compound; symmetry; system; lab value; theory; remark; result
lutetium oxychloride; R3̄m, rhombohedral; -; -; r²SCAN+rVV10; -; "mass per unit volume 6.93 g/cm³; energy above the lowest-energy combination of other phases -114 meV/atom; E_coh per atom 6.37 eV atom⁻¹"
Gd3Ni2; C2/m; -; net moment = 4.2 μB/atom (at 5 K, by magnetisation, on a polycrystal); r2SCAN; -; "largest atom-resolved magnetic moment 7.25 μ_B; μ0M 2.33 T; abs(P(EF)) 15 %; energy by which FM order is favored over the best competing order 11 meV per magnetic atom"
Zr₂P₃Te; P4mm, tetragonal; -; -; r2SCAN; -; atomic volume 19 Å3/atom
scheelite-type bismuth arsenate; -; -; -; r²SCAN+D4; -; "DOS effective mass of electrons mde 1.60 m₀; smallest vertical gap to the next band up among states near the conduction band edge 1.00 eV; electron effective mass in the lightest direction 0.56 m₀; m*e along the heaviest axis 0.70 m₀; energy separation to the next conduction band at the CBM 1.48 eV; hole density-of-states effective mass 3.00 m₀"
PdTaVS6; Cm; -; -; r²SCAN+rVV10; -; atomic volume 19 Å3/atom
gold; -; (111) slab; Au (Fm-3m): mean surface energy = 1.41 J/m² (near melting point); r2SCAN; -; surface energy σ 0.9 J/m2
ZrGeSb; P4/nmm, tetragonal; (001) slab; -; PET-MAD; -; machine learning force field (MLFF) energy of nondissociative NH₃ adsorption at MLFF-relaxed geometries -0.63 eV
elpasolite CLYC; -; -; density = 3.31 g/cm³; r²SCAN+rVV10; -; "mass per unit volume 3.41 g/cm³; energy above the lowest-energy combination of other phases -28 meV/atom; E_coh per atom 4.08 eV atom⁻¹"
AlHf₂; I4/mcm, tetragonal; -; density = 10.283 g/cm³ (X-ray); r2SCAN; -; "mass per unit volume 10.50 g/cm³; energy above the lowest-energy combination of other phases 37 meV/atom; E_coh per atom 5.75 eV atom⁻¹; density of states at the Fermi energy 0.87 per eV per atom"
Nb₈K₅Rb₃N₁₆; Pc, monoclinic; -; -; r2SCAN; -; E_form -1.0 eV atom⁻¹
PtMg₂Ba; Cmcm, orthorhombic; (010) slab; -; r²SCAN+rVV10; -; WF 2.2 eV
SnZrBa₂O₆; Fm3̄m, cubic; -; -; r2SCAN; -; "mass per unit volume 6.66 g/cm³; energy above the lowest-energy combination of other phases -11 meV/atom; E_coh per atom 6.04 eV atom⁻¹"
lithium-doped ZnO with a dopant concentration of 10^18 cm⁻³, grown at 1100 °C with anion share 0.9 and a hydrogen partial pressure of 10^−2 bar; -; -; -; r²SCAN; hydrogen from H2 or its compound with the anion, whichever gives it the lower chemical potential; "electron chemical potential at 300 K 0.177 eV; thermal ionisation energy of the acceptor 0.234 eV; decimal logarithm of the solubility in atoms per cubic centimetre 20.97; chemical potential excess over saturation -1.30 eV"
SnCuTb₃S₇; P6₃, hexagonal; (101̄0) slab; -; r2SCAN; 4f levels left out; ionization energy 5.8 eV
RbTlO2; R-3m; -; -; DD-r²SCANH with spin-orbit coupling; -; Eg^dir − Eg (DD-r2SCANH) 0.10 eV
Cr₂VB₄; Immm, orthorhombic; -; -; r2SCAN; -; "largest atom-resolved magnetic moment 1.23 μ_B; μ0M 0.00 T; abs(P(EF)) 0.0 %; energy by which FM order is favored over the best competing order -41 meV per magnetic atom"